Computed values

According to rVV10, orthorhombic SnPbO2 (space group Cmc21, No. 36) (at a pressure of 3 GPa) has a maximum distance from O to its first-shell neighbors of 2.512 Å and a relative volume change of -6.753 %.
According to PBE+D3, tetragonal Ag2Li2SeTe (space group P4mm, No. 99) has a θD from the mean sound velocity of 179.0 K.
According to DFT-r2SCAN, trigonal HgMg3S4 (space group P3m1, No. 156) has a theoretical density of 3.556 g/cm³, an average nearest-neighbor distance ⟨dNN⟩ of 2.465 Å, a lattice constant a of 4.065 Å, a lattice constant c of 13.11 Å and an average Mg-site bond length (4 nearest neighbors) of 2.458 Å.
According to SevenNet-l3i5 (machine-learned potential), RbO3 (space group I4/mcm) has a lowest ω_opt(Γ) (< 0 if imaginary) of 40.14 1/cm.
According to PET-OMAD-S (machine-learned potential), hexagonal MoWN2 (space group P-6m2, No. 187) has a ΔE relative to the P3m1 ordered structure (12% unlike pairs) of 0.138 meV per atom.
According to rev-vdW-DF2, orthorhombic SnS (space group Imm2, No. 44) (-1.2% (010) biaxial strain) has a lattice constant a of 4.062 Å, a lattice constant b of 5.826 Å, a lattice constant c of 4.070 Å, a theoretical density of 5.199 g/cm³, an average nearest-neighbor distance ⟨dNN⟩ of 2.875 Å and a shortest S nearest-neighbour distance of 2.875 Å. In the lab, unstrained SnS (herzenbergite, Pnma) shows a density of 5.22 g/cm³.
According to HSEsol, enargite-type Cu3PSe4 (+1% (100) biaxial strain) has a computed direct band gap of 1.031 eV. Measurements on unstrained Cu3PSe4 (Pmn21) find a band gap of 1.4 eV (powder, 295 K, diffuse reflectance).
At the DFT-PBEsol level, rhombohedral Al3Ga4N7 (space group R3m, No. 160) shows an electron effective mass m* of 0.22 m_e.
According to optB88-vdW, a nanosheet of Sb2SeTe2 (remark: doubtful) has an ionization potential of 5.81 eV.
At the DFT-PBEsol level, α-Zr (space group P63/mmc) shows a compression modulus of 99 GPa. Experiment gives it a bulk modulus of 93.55 GPa (alpha (hcp), hydrostatic synchrotron XRD in diamond anvil cell).
According to DFT-PBE, α-HScO2 has a theoretical density of 3.206 g/cm³, an average nearest-neighbor distance ⟨dNN⟩ of 1.464 Å, a lattice constant a of 10.37 Å, a lattice constant b of 3.234 Å, a lattice constant c of 4.819 Å and an average Sc-site bond length (6 nearest neighbors) of 2.142 Å. As measured, HScO2 (orthorhombic, Cmcm) has a density of 3020 kg/m³.
At the DFT-r2SCAN level, rock-salt LiCl shows a theoretical density of 2.134 g/cm³, an average nearest-neighbor distance ⟨dNN⟩ of 2.546 Å, a lattice constant a of 5.091 Å and an average Cl-site bond length (6 nearest neighbors) of 2.546 Å. Experimentally, it has a density of 2.068 g/cm³ (rock-salt, 298 K) and a = 5.14 Å (rock-salt, 323 K, salt in PDMS foam, dry N2, partly dehydrated, in situ XRD).